## zinc-blende mercury(II) selenide [F-43m, no. 216]
SG4 results
bulk modulus: 51 GPa
experiment: bulk modulus 50 GPa

## 1T-niobium(IV) sulfide
r²SCAN+D3(BJ) results
lattice constant a: 3.369 Å
lattice constant c: 5.882 Å
density: 4.510 g/cm³
mean distance to the nearest neighbour: 2.473 Å
mean distance from Nb to its 6 nearest neighbours: 2.473 Å
experiment: NbS2 (P-3m1): a = 3.42, c = 5.938 Å (film, 293 K, synchrotron powder XRD); NbS2 (phase not stated): density 4.4 g/cm³

## Cu2SrBaGe4 [Amm2, no. 38], 1 + 1 superlattice
PET-MAD-S 1.6 (machine-learned potential) results
elastic Debye temperature: 302.7 K

## CdAt2 [I-42d, no. 122]
r2SCAN results
formation energy: -0.84 eV/atom